First-principles data

PtAg3 (space group Pm-3m), +1% uniaxial strain along [111]; r²SCAN; average volume per atom: 16.7 Å³/atom
CsHSn (space group Ama2, #40); GGA-PBEsol; average volume per atom: 32.5 Å³/atom
InLiSe4Zn2 (space group I-42m, #121); GGA-PBEsol; average volume per atom: 23.9 Å³/atom
AgCuZr (space group P-6m2, #187); GGA-PBEsol; average volume per atom: 16.4 Å³/atom
CsF2 (space group I4/mmm, #139); PET-OMAD-S (machine-learned potential); average volume per atom: 20.3 Å³/atom
Au2Cl3HgI (space group P1, #1); GGA-PBEsol (remark: doubtful: it relaxed to a cell whose proportions differ from the given one's by over 8%); average volume per atom: 29.4 Å³/atom
LiSnGaF6 (space group P312); mBEEF; average volume per atom: 13.3 Å³/atom
TlSe-type InTe2Tl, at a pressure of 6 GPa; GGA-PBEsol; average volume per atom: 27.0 Å³/atom; vs expt.: InTe2Tl (I4/mcm) at ambient pressure: volume 32.28 Å³/atom (diffraction)